Q: What does r²SCAN give for Zr4Ti5Al3 (P-6m2)?
A: The volume is 18.9 Å3/atom.

Task: estimate the r²SCAN result for rhombohedral calcium titanate (R3̄).
Answer: volume 12.1 Å3/atom
Measurements on CaTiO3 (Pnma) find a volume of 11.18 Å³/atom (diffraction).

Task: estimate the r²SCAN result for La3BiO6 (P3m1).
Answer: volume 16.2 Å3/atom

Task: estimate the HSE result for orthorhombic MgBe₂O₃ (Cmc2₁).
Answer: volume 8.1 Å3/atom

Task: estimate the r²SCAN result for orthorhombic Na₂PbP₄O₁₂ (Cmme).
Answer: volume 13.3 Å3/atom

Q: What does r²SCAN give for orthorhombic Cs₃Cr₃Hg₄Sb₅ (Amm2)?
A: The volume is 33.9 Å3/atom.

Q: What does HSE give for monoclinic Hf₂GeO₆ (C2/c)?
A: The volume is 10.8 Å3/atom.

Task: estimate the r²SCAN result for orthorhombic LaAsTe (Pnma).
Answer: volume 28.9 Å3/atom
As measured, it has a volume of 28.05 Å³/atom (153 K, diffraction).

Q: What does vdW-DF-cx give for cubic potassium calcium fluoride (Pm3̄m)?
A: The volume is 17.4 Å3/atom.

Task: estimate the r²SCAN result for monoclinic Ba₄PbBiO₈ (C2/m).
Answer: volume 18.1 Å3/atom

Task: estimate the r²SCAN result for W2Ir3B5 (Imm2).
Answer: volume 10.6 Å3/atom

Q: What does r²SCAN+U+rVV10 give for Co10Ge3O16 (R-3m)?
A: The volume is 10.2 Å3/atom.
When it is measured, the volume is 10.18 Å³/atom (295 K, diffraction).

Q: What does r²SCAN give for monoclinic KCu₆As₃ (Cm)?
A: The volume is 18.8 Å3/atom.

Q: What does r²SCAN give for tetragonal V₄Sb₂H (I4/mmm)?
A: The volume is 15.8 Å3/atom.

Q: What does GGA-PBE give for rhombohedral sodium hexafluorophosphate (R3̄)?
A: The volume is 14.6 Å3/atom.
In the lab, NaPF6 (Fm-3m) shows a volume of 13.79 Å³/atom (diffraction).

Q: What does r²SCAN give for hexagonal Re₂Be₄C₃ (P6₃/mmc)?
A: The volume is 8.3 Å3/atom.

Task: estimate the r²SCAN result for triclinic CsTl₄F₅ (P1̄).
Answer: volume 24.9 Å3/atom

Q: What does r²SCAN+U give for K6Ni5Mn6O23 (P1)?
A: The volume is 12.8 Å3/atom.

Q: What does r²SCAN+rVV10 give for cubic KLi₂Bi (Fm3̄m)?
A: The volume is 24.3 Å3/atom.

Q: What does r²SCAN give for Ti3AlC4 (Immm)?
A: The volume is 9.9 Å3/atom.

Task: estimate the r²SCAN result for BaPt3Al4 (P4/mmm).
Answer: volume 19.8 Å3/atom

Task: estimate the r²SCAN+U result for cubic Li₄CrF₇ (F4̄3m).
Answer: volume 11.6 Å3/atom

Q: What does r²SCAN+rVV10 give for tetragonal KTlTe₂ (I4/mcm)?
A: The volume is 34.3 Å3/atom.

Task: estimate the r²SCAN+rVV10 result for VTcCl6 (C2).
Answer: volume 22.2 Å3/atom